Calculated properties

Formula & Symmetry & Theory & Result & measured \\
\hline
Ba₂ZnF₆ & I4/mmm & HSE & theoretical minimum direct band gap 8.15 eV; ρ 5.44 g/cc & - \\
K₂AgCeBr₆ & Fm-3m & r²SCAN & V/N 36.8 A^3/atom & - \\
Rb2GeCl6 & Fm-3m & r²SCAN+rVV10 & theoretical VBM–CBM gap 2.33 eV & - \\
K₂CrS₂ & Ibam & r²SCAN & magnetization M 0.00 Bohr magnetons per atom & - \\
ScF3 & Pm-3m & r²SCAN+rVV10 & V/N 16.3 A^3/atom & volume = 16.15 Å³/atom (300 K, diffraction) \\
ZrBr₂ (zirconium(II) bromide) & P-1 & r²SCAN+rVV10 & E_f -1.46 eV atom⁻¹ & ZrBr2 (phase not stated): formation enthalpy = -96.7 kcal/mol (298 K) \\
K₂SnS₃ (potassium trithiostannate) & Cmc2₁ & r²SCAN & E_f -1.07 eV atom⁻¹ & - \\
AgInSiTe4 & I-4 & r²SCAN & magnetization M 0.00 Bohr magnetons per atom & - \\
Mg₅CoO₆ & C2/m & r²SCAN+U & E_f -2.75 eV atom⁻¹ & - \\
LaIrP & I41md & r²SCAN & V/N 20.6 A^3/atom & - \\
Ca₂Be₄Ge₃B₆ & P4/mmm & GGA-PBE & E_f -0.19 eV atom⁻¹ & - \\
Co₃NiBeB₃ & Pmc2₁ & GGA-PBEsol & ρ 7.38 g/cc; density of states at the Fermi level 0.14 per eV per atom & - \\